Simulation summary

compound; space group; case; method; calculated bandgap energy [eV]; measured
vacancy-ordered double perovskite Cs2SnCl6; Fm-3m; -; HSE06@PBE; 4.0; optical gap = 4.66 eV (diffuse reflectance)
tetragonal LiLa2AgO2Se2; P-4m2; -; DSH; 3.4; -
monoclinic Mg2Cd8S6TeSe3; Pm; at 6 GPa; GW (G0W0@r2SCAN); 2.2; -
tetragonal ZrGe4SiN8; I-4; -; RS-DDH; 3.3; -